compound	space group	system	functional	remark	result	measured
CuAsTe	Pmn2_1, #31	-	r2SCAN	-	resistivity at 300 K 32.4 μΩ cm	-
Mn2CoGe	F-43m, #216	-	HSE06	doubtful: the run may have ended in a false, metastable or unconverged electronic or spin state; without LO-TO splitting	top optical phonon 268 cm⁻¹	-
MgGa2GeN4	I-42m, #121	uniaxially strained by -1.5% along [001], zero transverse strain	r2SCAN	-	calculated band gap 2.69 eV	-
Y4Te3SeS3	C2, #5	-	r2SCAN	-	mean distance from S to its 4 nearest neighbours 2.738 Å; mean distance from Se to its 4 nearest neighbours 2.823 Å	-
CdZn3SeTe3	R3m, #160	-	PET-OMAD-S (machine-learned potential)	-	elastic constant C44 17.65 GPa; Poisson's ratio (Hill average) 0.315; longitudinal speed of sound in a polycrystal 3.671 km/s; transverse speed of sound in a polycrystal 1.907 km/s; elastic Debye temperature 209.2 K	-
SrNbNO2	P4mm, #99	-	LDA	-	energy of formation -2.64 eV per atom	-
CdZn2O3	P6_3mc, #186	-	DD-r2SCANH	-	calculated smallest direct gap 2.025 eV	-
Au2Al	P2_1/m, #11	-	PBEsol	-	lowest optical phonon at the zone centre (negative if imaginary) 51.25 cm⁻¹	-
Hf3Sn	Pm-3m, #221	-	PBEsol+SOC	doubtful	density of states within about 0.2 eV of the Fermi level 0.947 states/eV per atom	-
Lu3S2	R-3m, #166	-	r2SCAN	-	density of states within about 0.2 eV of the Fermi level 0.672 states/eV per atom	-
Ga4N2PAs	P3m1, #156	-	RPA@r2SCAN	-	energy of formation -0.23 eV per atom	-
CoCuAl2	Imm2, #44	-	HSE12s	doubtful: it relaxed to a cell whose proportions differ from the given one's by over 8%	density of states within about 0.2 eV of the Fermi level 0.208 states/eV per atom; mean Fermi velocity 7.532 10⁵ m/s	-
VPt	P4/mmm, #123	+2% biaxial strain parallel to (001)	HSE12s+SOC	-	density of states within about 0.2 eV of the Fermi level 0.465 states/eV per atom; mean Fermi velocity 6.285 10⁵ m/s; energy relative to the unstrained cell 17.99 meV/atom; mean in-plane stress, positive in tension 10.44 GPa	-
Cu3AsS4	I-42m	-	MACE-MPA-0 (machine-learned potential)	-	energy of formation -0.21 eV per atom	Cu3AsS4 (phase not stated): formation enthalpy -172.2 kJ/mol (298 K, EMF)
Ba2Mn2Ni2Sb3As	C2, #5	-	PBEsol	-	density 6.957 g/cm³; mean distance to the nearest neighbour 2.645 Å; lattice constant a 6.232 Å; lattice constant b 11.69 Å; lattice constant c 6.175 Å; β of the conventional cell 90.42 °	-
CaCoMnGe2	I-4m2, #119	+0.5% biaxial strain parallel to (001)	PET-OMat-S (machine-learned potential)	-	volume 17.2 Å³ per atom	-
TlCu3O2	P2, #3	-	HSE06	-	calculated band gap 0.81 eV	-
TiRhAl2	P4mm, #99	cell parameters taken from TiAgAl2	HSE06	-	calculated band gap 0.00 eV	-
B4Al2N3P3	C222, #21	-	MACE-MPA-0 (machine-learned potential)	doubtful: it relaxed to a cell whose proportions differ from the given one's by over 8%	lowest optical phonon at the zone centre (negative if imaginary) 130.0 cm⁻¹	-
C15 TaCr2	-	uniaxial [111] strain of -2%	HSE06	-	volume 13.4 Å³ per atom	unstrained TaCr2 (P63/mmc): volume 14.11 Å³/atom (diffraction)
Sc2RuPt	P4/mmm, #123	-	r2SCAN	-	density of states within about 0.2 eV of the Fermi level 0.233 states/eV per atom; shear modulus (Hill average) 70.62 GPa; Young's modulus (Hill average) 184.0 GPa; elastic constant C11 261.5 GPa; elastic constant C12 108.1 GPa; elastic constant C13 96.90 GPa	-
GdGaAl3	Fmm2	-	PET-OMat-S (machine-learned potential)	-	highest zone-centre vibration of the computed cell 372.9 cm⁻¹	-
MoAl5	Amm2, #38	-	HSE03	-	lowest optical phonon at the zone centre (negative if imaginary) 133.9 cm⁻¹	-
Cs2AuSb	Cmcm	-	PBEsol	-	mean electron mass 0.49 electron masses	-
Ta2W4Mo	R-3m, #166	-	PET-OMat-S (machine-learned potential)	without LO-TO splitting	top optical phonon 228 cm⁻¹	-
L12 Pt3In	-	uniaxial [001] strain of +1.2%	r2SCAN	without LO-TO splitting	top optical phonon 181 cm⁻¹	-
BiHBr2	P6_3/mmc, #194	cell parameters taken from YHBr2	r2SCAN+D3(BJ)	without LO-TO splitting	top optical phonon 783 cm⁻¹	-
NaLaSn2O6	R3, #146	-	HSE06	-	lowest optical phonon at the zone centre (negative if imaginary) -45.37 cm⁻¹	-
Ti4CO	P2/m, #10	-	rev-vdW-DF2	-	density of states within about 0.2 eV of the Fermi level 0.920 states/eV per atom	-
Mg3ZnS2SeTe	Pm, #6	-	AM05	doubtful: it includes the strain energy of another functional's geometry	energy of formation -1.03 eV per atom	-
SiGeS2Se2	P1	-	HSE06	-	volume 25.7 Å³ per atom	-
Ca3Bi2	P-3m1	-	PBE0	-	calculated smallest direct gap 1.385 eV	-